We ran r²SCAN+rVV10 on In₄Ba₅Te₄S₇ in Imm2, orthorhombic and found that its calculated direct gap Eg^dir is 1.66 eV. As measured, In4Ba5Te4S7 (Imm2) has a band gap of 2.13 eV (optical absorption edge).
When PdBrCl in P2₁, monoclinic is calculated with G0W0 with spin-orbit coupling, the calculated band gap Eg is 1.68 eV.
When Be₂CaN₂ in I4/mcm, tetragonal is calculated with HSE06, the calculated band gap Eg is 3.67 eV.
We ran r2SCAN on Ru₃As₄Te₂ in P2₁/c, monoclinic and found that its calculated band gap Eg is 1.09 eV.
When ZnMn₃Ba₂P₄ in C222, orthorhombic is calculated with r2SCAN, the theoretical density is 4.89 g/cm^3, the decomposition energy (negative if stable) is 20 meV atom⁻¹ and the E_coh per atom is 3.86 eV per atom.
We ran r²SCAN+rVV10 on Tl₂Au₃KAs₂ in R-3m, rhombohedral and found that its compression modulus is 36 GPa.
When orthorhombic gallium iron oxide is calculated with r²SCAN+U, the theoretical density is 5.51 g/cm^3 and the decomposition energy (negative if stable) is 10 meV atom⁻¹. In the lab, it shows a density of 5330 kg/m³.
When BaRbF₃ in R-3, rhombohedral is calculated with r2SCAN, the net magnetic moment μ is 0.00 μB per atom.
When AlZnLa₂I in P6₃mc, hexagonal is calculated with PBE, the net magnetic moment μ is 0.00 μB per atom.
When Al₃Mn₂ in P4₁32, cubic is calculated with r2SCAN, the volume is 14.0 A^3/atom.
We ran r2SCAN on Hg₂OF₂ in C2/m, monoclinic and found that its net magnetic moment μ is 0.00 μB per atom.
When PaRbSe₃ in Pnma, orthorhombic is calculated with r²SCAN+rVV10, the theoretical density is 5.71 g/cm^3, the decomposition energy (negative if stable) is -21 meV atom⁻¹ and the E_coh per atom is 4.75 eV per atom.